Computed values

Cr2TeO6 (P42/mnm)
functional: PBEsol+DMFT at 600 K, paramagnetic
largest equal-time local moment along one axis in DMFT: 3.07 μ_B
maximum persistent local magnetic moment along one axis in the paramagnetic state (DMFT): 2.9 μ_B
paramagnetic bandgap Eg calculated with DMFT: 1.8 eV

Rb2MnBr4 (I4/mmm, #139)
functional: PBEsol+DMFT at 600 K, paramagnetic
largest equal-time local moment along one axis in DMFT: 4.86 μ_B
maximum persistent local magnetic moment along one axis in the paramagnetic state (DMFT): 4.8 μ_B
paramagnetic bandgap Eg calculated with DMFT: 3.6 eV

Ag2FeCl4 (I-42m, #121)
functional: PBEsol+DMFT at 600 K, paramagnetic
largest equal-time local moment along one axis in DMFT: 3.89 μ_B
maximum persistent local magnetic moment along one axis in the paramagnetic state (DMFT): 3.9 μ_B
paramagnetic bandgap Eg calculated with DMFT: 1.9 eV

monoclinic double perovskite Sr2NiTeO6
functional: PBEsol+DMFT at 600 K, paramagnetic
largest equal-time local moment along one axis in DMFT: 1.90 μ_B
maximum persistent local magnetic moment along one axis in the paramagnetic state (DMFT): 1.9 μ_B
paramagnetic bandgap Eg calculated with DMFT: 3.1 eV
expt.: optical gap = 3.71 eV (from a Tauc plot for direct transitions, at 298 K, by diffuse reflectance, on a powder)